At the DFT-r2SCAN level, hexagonal Mn6Si2B in P-62m shows a shear modulus of 104 GPa and a tensile modulus of 248 GPa.
According to r²SCAN+rVV10, orthorhombic Ti5Bi in Cmmm has a net magnetization of 0.00 μB/atom.
According to DFT-r2SCAN, tetragonal Ti3Ge in I-4 has a V/N of 16.8 Å³/atom.
According to DFT-r2SCAN, the (100) surface of HfRh3B in Pm-3m has a surface energy of 2.24 J/m².
At the DFT-r2SCAN level, tetragonal NaPrO2 in I4_1/amd (remark: 4f moments left out) shows a net magnetization of 0.00 μB/atom.
At the DFT-r2SCAN level, the (112) face of tetragonal CaMgAl3 in I-4m2 shows a surface energy of 0.89 J/m².
According to DFT-r2SCAN, tetragonal V2B in I4/mcm has a V/N of 10.4 Å³/atom.
According to DFT-r2SCAN, cubic lanthanum gallium garnet in Ia-3d has a ΔH_f of -2.75 eV per atom.
According to DFT-r2SCAN, niobium indium carbide MAX phase has a ΔH_f of -0.53 eV per atom.
According to an optimally tuned hybrid (PBE-based, with a spin-orbit correction), monoclinic LaCO in C2/m has a theoretical difference between the minimum direct gap and the fundamental gap with the optimally tuned hybrid functional of 0.00 eV.
At the DFT-r2SCAN level, Ag2MgMnO4 in P2/c shows a theoretical electronic band gap of 1.40 eV.
According to DFT-r2SCAN, Sc4TeS5 in C2/m has a Λ_50 at room temperature (phonon BTE, r2SCAN) of 28.2 nm and a four-phonon scattering fraction for heat-carrying modes at room temperature from the Boltzmann transport equation with r2SCAN of 7.0 %.
According to DFT-r2SCAN, the (001) face of orthorhombic LaMg6In6 in Immm has a surface energy of 0.62 J/m².
At the DFT-HSE06 level, orthorhombic Ra5Ga6O14 in Cmc2_1 shows a net magnetization of 0.00 μB/atom.
At the DFT-r2SCAN level, the (101) face of triclinic ZnIn2SeS3 in P1 (remark: may be polar) shows a surface energy of 0.52 J/m².
According to DFT-r2SCAN, monoclinic PbZrO4 in P2/c has a shear modulus of 61 GPa and a tensile modulus of 161 GPa.
According to DFT-r2SCAN, the (001) surface of MgFeGaO4 in Imma (remark: may be polar) has a surface energy of 1.49 J/m².
According to optB86b-vdW, rhombohedral ZrSb2H in R3m has a volumetric mass density of 6.68 g/cm³, an energy above the convex hull of competing phases of 173 meV/atom and a density of states at the Fermi energy of 0.36 per eV per atom.
According to DFT-r2SCAN, Sc3P2 in Pnma has a bulk modulus of 100 GPa.
At the DFT-r2SCAN level, monoclinic Pd6Ag3Te in C2/m shows a ΔH_f of -0.14 eV per atom.
According to DD-r²SCANH, SO3 in P21/c has a DD-r²SCANH direct–fundamental gap difference E_g,dir − E_g of 0.11 eV.
Measurements on C (R-3m) find a volume of 9.95 Å³/atom (diffraction). According to r²SCAN+rVV10, rhombohedral C60 polymer (carbon) in R-3m has a V/N of 9.9 Å³/atom.
At the r²SCAN+U level, MgCrTi(PO4)3 in R3c shows a V/N of 11.9 Å³/atom.
According to r²SCAN+rVV10, NaInSn2 in P212121 has a r2SCAN Boltzmann-transport lattice thermal conductivity κ_l along the best-conducting direction at room temperature of 1.08 W m⁻¹ K⁻¹.
According to DFT-r2SCAN, orthorhombic LiNb2O5 in Cmcm has a ΔH_f of -2.75 eV per atom.
According to DFT-r2SCAN, MnNi2In4 in P4/mmm has a shear modulus of 44 GPa and a tensile modulus of 114 GPa.
According to DFT-PBEsol, tetragonal CaCu6Ge2 in P4/mmm (wavelength: 555, thickness: 200) has a minimum principal-axis plasma energy ħω_p,min of 5.28 eV, an intermediate principal plasma energy normalized to the largest of 1, a R(555 nm) of 57 %, a −ε_1/ε_2 at 555 nm of 0.42, a L* of 81.1 and an a* (CIE 1976 L*a*b*) of 2.
According to DFT-r2SCAN, cubic GaNb4Se8 in F-43m has an energy width of the hyperbolic regime of 0.00 eV, a CIE 1976 a,b chroma of 7, a L* of 64, an a* (CIE 1976 L*a*b*) of 5, a yellowness (b*) of -5 and a minimum principal-axis plasma energy ħω_p,min of 0.95 eV.
At the DFT-r2SCAN level, the (110) face of tetragonal Ga2Se5 in I4/m (remark: may be polar) shows a surface energy of 0.48 J/m².
According to DFT-r2SCAN, the (310) face of monoclinic La5Hg2 in C2/c has a work function of 2.99 eV.
At the DFT-r2SCAN level, rhombohedral Cd3NpO6 in R-3 (remark: the magnetic order is undecided) shows a maximum on-site magnetic moment of 1.04 Bohr magnetons, a saturation magnetisation μ_0M_s of 0.00 T and an energetic preference for ferromagnetism over the lowest-lying alternative ordering of 0.0 meV per magnetic atom.
Experiment gives La3Ga5SnO14 (P321) a band gap of 4.6 eV (langasite family). At the r²SCANh level, La3Ga5SnO14 in P321 shows a theoretical direct gap E_g^dir of 5.13 eV, a volumetric mass density of 6.04 g/cm³ and an energy above the convex hull of competing phases of -4 meV/atom.